{"compound": "MgCd2ZnTe3S", "space_group": "No. 8", "method": "PET-OMAD-S (machine-learned potential)", "GH [GPa]": 14.96, "Young's modulus (Voigt–Reuss–Hill average) [GPa]": 40.30, "highest phonon frequency at q = 0 for the cell used in the calculation [cm^-1]": 310.6, "ΔH_mix relative to MgCd2ZnTe4 (P-42m) and MgCd2ZnS4 (P-42m) [meV/atom]": 26.94, "isotropic Poisson ratio (VRH)": 0.347, "speed of sound (longitudinal, polycrystalline) [km s⁻¹]": 3.540}
{"compound": "intermetallic Mg3Ag3Zn2", "space_group": "No. 2", "system": "Pd_{Ag} center (8-fold site), site fraction 1/12", "method": "PBEsol", "mean density of states in a window of roughly ±0.4 eV centred on EF [states/eV per atom]": 0.272}
{"compound": "lead tin sulfide PbSn4S5", "space_group": "No. 79", "system": "(100)-oriented surface, d_slab = 9.1 Å", "method": "HSE06", "theoretical smallest valence-to-conduction band gap at the same k-point [eV]": 1.736}
{"compound": "Ba2In4GeSn3", "space_group": "No. 115", "method": "PBEsol", "mean density of states in a window of roughly ±0.4 eV centred on EF [states/eV per atom]": 0.370}
{"compound": "intermetallic YIrSn", "space_group": "No. 62", "system": "Cu_{Ir} center, site fraction 1/8", "method": "HSE06", "ΔE_sub [eV]": 1.08}
{"compound": "intermetallic Li4BaBi2(10-11) surface", "space_group": "No. 166", "system": "d_slab = 12.4 Å", "method": "r2SCAN", "CBM depth below vacuum [eV]": 2.09}
{"compound": "Zn4SeTe3", "space_group": "No. 156", "system": "neutral V_{Zn} center (site 3 of 4), 32-atom simulation cell", "method": "r2SCAN", "mean outward NN displacement Δr around the defect [angstrom]": -0.141, "maximum atomic displacement in the host lattice [angstrom]": 0.208}
{"compound": "AuSn2", "space_group": "C2/c", "system": "Al substituting for Sn, 1 in 16", "method": "PBEsol", "mean density of states in a window of roughly ±0.4 eV centred on EF [states/eV per atom]": 0.422}
{"compound": "intermetallic Fe2Pd3Ni(100) surface", "space_group": "No. 12", "system": "d_slab = 7.9 Å", "method": "BEEF-vdW", "remark": "doubtful: it includes the strain energy of another functional's geometry", "E_surf [J/m^2]": 1.69}
{"compound": "Sr3Sn5", "space_group": "Cmcm", "method": "PBEsol", "atomic volume [Å³/atom]": 30.3, "experiment": "volume = 30.90 Å³/atom (diffraction)"}
{"compound": "lithium lanthanum iron oxide LiLa2FeO6", "space_group": "No. 148", "system": "Sc_{La} center, site fraction 1/8", "method": "r2SCAN", "remark": "not the ground state", "ΔE_sub [eV]": 1.51}
{"compound": "Ti3W", "space_group": "Cmcm", "system": "(001) surface, 6.6 Å film", "method": "PBEsol", "E_surf [J/m^2]": 2.23}
{"compound": "intermetallic Y2RhPt5", "space_group": "No. 55", "system": "neutral H_{i} center, 32-atom simulation cell", "method": "r2SCAN+SOC", "mean density of states in a window of roughly ±0.4 eV centred on EF [states/eV per atom]": 0.702}
{"compound": "Ba2Ag2CoO2Se2", "space_group": "I4/mmm", "method": "r2SCAN", "a [angstrom]": 4.177, "c-axis lattice parameter [angstrom]": 20.80, "crystal density [g/cm^3]": 6.768, "average nearest-neighbor distance ⟨dNN⟩ [angstrom]": 2.538, "average distance from Co to its 4 nearest neighbors [angstrom]": 2.088, "experiment": "a = 4.223, c = 20.036 Å (298 K, diffraction)"}
{"compound": "magnesium lead tin sulfide Mg2Pb2SnS5", "space_group": "No. 160", "system": "(11-20)-oriented surface, d_slab = 7.9 Å", "method": "HSE06", "remark": "doubtful: the cells may differ in a second way, such as a distortion that only some of them made, so their differences needn't come from the stated change", "E_surf [J/m^2]": 0.21}
{"compound": "scandium copper silver selenide Sc3Cu2AgSe6", "space_group": "No. 162", "method": "TASK", "theoretical E_gap [eV]": 0.82}